Benchmark for C20H20N2O6 (P-1)

Volume
- calculated, r²SCAN+rVV10: 8.6 Å³/atom
- experiment: 9.17 Å³/atom (150 K, diffraction)